## Nb8Pd (Fmmm)
r²SCAN results
cell volume per atom: 17.6 Å^3/atom

## TiNb4Mo5 (P4/mmm)
PET-OMat-S (machine-learned potential) results
cell volume per atom: 16.7 Å^3/atom

## La2Ir3Pd4 (Fmmm)
MACE-MPA-0 (machine-learned potential) results
cell volume per atom: 19.0 Å^3/atom

## Fe3Co2 (P-3m1)
GGA-PBEsol results
cell volume per atom: 12.2 Å^3/atom

## BaYLiTe3 (P21/m)
HSE results
cell volume per atom: 33.7 Å^3/atom

## B1 zirconium(III) nitride
r²SCAN results
cell volume per atom: 12.1 Å^3/atom
measured: volume 11.99 Å³/atom (diffraction)

## ZrCoGa5 (P4/mmm)
GGA-PBEsol results
cell volume per atom: 15.6 Å^3/atom

## tin dibromide (SnBr2) (Pnma)
DFT-LDA results
cell volume per atom: 28.8 Å^3/atom

## orthorhombic perovskite strontium molybdenum trioxide (Imma), uniaxial strain ε = +0.75% along [001]
HSE results
remark: doubtful
cell volume per atom: 12.4 Å^3/atom

## Bi2Se3 (P-421c)
PET-OMAD-S (machine-learned potential) results
cell volume per atom: 31.3 Å^3/atom
measured: Bi2Se3 (R-3m): volume 28.38 Å³/atom (diffraction)

## zinc-blende ZnS (F-43m)
TM results
cell volume per atom: 19.3 Å^3/atom
measured: volume 19.78 Å³/atom (diffraction)

## Hf3Co2Li3 (P-62m)
r²SCAN results
cell volume per atom: 16.7 Å^3/atom